Simulation summary

When Pb_{Ag} in AgIrLa2Sb2 (R3m) (substitution level 1/4) is calculated with DFT-PBE, the calculated E_gap (HOMO-LUMO) is 0.000 eV.

When a (11-20)-oriented surface of AlAg (P-6m2) (5.8 Å slab) is calculated with DFT-PBEsol, the electron work function is 4.10 eV.

When SiC7 (Amm2) is calculated with PET-OMat-S (machine-learned potential), the cell volume per atom is 7.0 Å^3/atom.

When Ge2TeS (P4/mmm) is calculated with RPBE, the cell volume per atom is 24.6 Å^3/atom.

When a (11-20)-oriented surface of Ag (R-3m) (5.7 Å slab) is calculated with DFT-r2SCAN, the mean nearest-neighbour (NN) spacing is 2.789 Å, the slab thickness between the outermost nuclei is 4.119 Å and the min. internuclear distance is 2.783 Å.

We ran DFT-PBE on NiCoMoSi3 (R3m) and found that its density of states N(E) averaged over approximately EF ± 0.2 eV is 0.641 states/eV per atom.

We ran MACE-MPA-0+D3(BJ) (machine-learned potential) on V_{W}[0] in MoWSe4 (P-6m2) (24 atoms per supercell, pure elements as reference) and found that its formation energy E_f is 3.06 eV.

We ran DFT-PBEsol on V_{W}[0] in MoWSi4 (Cmmm) (calculated in a cell of 48 atoms) and found that its density of states N(E) averaged over approximately EF ± 0.4 eV is 0.097 states/eV per atom.

When the (110) surface of TiAuCu2 (P4/mmm) (8.9 Å film) is calculated with rVV10, the electron work function is 4.69 eV.

When a nanosheet of BiSnSbTe4 (R3m) (1-layer) is calculated with rev-vdW-DF2, the mean nearest-neighbour (NN) spacing is 3.089 Å, the thickness between the outermost atoms is 11.23 Å and the cell length a is 4.376 Å.

We ran DFT-PBEsol on Ge_{Si}[0] (site 1 of 4) in SiGe (P3m1) (32-atom host supercell, Ge-rich regime) and found that its formation energy E_f is 0.07 eV.

We ran DFT (LDA) on SnGe7Si4 (P3m1) and found that its shear modulus (VRH average) is 46.22 GPa, its aggregate Young's modulus Y (VRH) is 114.6 GPa, its c11 is 137.7 GPa, its c12 is 43.70 GPa and its c13 is 32.38 GPa.

We ran RPBE on the (001) surface of rock-salt TaC (Fm-3m) (4.5 Å film) and found that its electron work function is 3.08 eV. In the lab, the (001) surface of TaC (Fm-3m) shows a work function of 4.3 eV ((001) face, experiment quoted from Aizawa).

When a sheet of Mo2NbReS8 is calculated with PW91 (remark: doubtful: it includes the strain energy of another functional's geometry), the mixing energy relative to isostructural MoReS4 and MoNbS4 sheets is -122.3 meV/atom.

When N substituting for O (site 3 of 8) in SiO2 (P1) (1 in 16) is calculated with DFT-r2SCAN, the net spin magnetic moment per cell is 1 Bohr magnetons and the largest atomic spin magnetic moment is 0.545 Bohr magnetons.

When Ta_{Mo} in MoReO6 (P4mm) (substitution level 1/4) is calculated with DFT-PBEsol, the cell length a is 5.339 Å and the average nearest-neighbor distance at the 6-coordinate dopant site is 1.963 Å.

When HfTi2CN2 (P3m1) is calculated with vdW-DF-cx (remark: doubtful: it includes the strain energy of another functional's geometry), the ΔEf is -1.65 eV/atom.

We ran rev-vdW-DF2 on Fe substituting for W in WTaTe4 (P-6m2) (1 in 4) and found that its energy of substitution is 0.66 eV.

When the (11-20) surface of ZrNbC2 (R-3m) (4.8 Å film) is calculated with DFT-PBEsol, the electron work function is 3.72 eV.

We ran DFT-PBEsol on BaSrZrTiO6 (Pmmm) and found that its ΔEf is -3.30 eV/atom.

We ran DFT-PBEsol on a (0 1 0)-oriented surface of Ni2Pd4Si3 (Amm2) (10.6 Å slab) and found that its density of states N(E) averaged over approximately EF ± 0.2 eV is 0.305 states/eV per atom.

We ran DFT-r2SCAN on a (1 0 0)-oriented surface of MnP-type CrP (10.6 Å slab) (remark: doubtful) and found that its density of states N(E) averaged over approximately EF ± 0.2 eV is 0.881 states/eV per atom.

We ran PBE0@PBE on a (11-20)-oriented surface of ZnMgO2 (R-3m) (6.1 Å slab) and found that its calculated bandgap energy is 3.44 eV. Experimentally, Mg0.5Zn0.5O (alloy) has a band gap of 4.5 eV (film).

When a nanosheet of Sb2S3 (R-3m) (1-layer) is calculated with PBE+D3(BJ), the valence band maximum below the vacuum level is 5.81 eV.